crystal, space group, theory, volume [Å³/atom], observed
YNiSb, F-43m, DFT (PBEsol), 21, volume 20.96 Å³/atom (diffraction)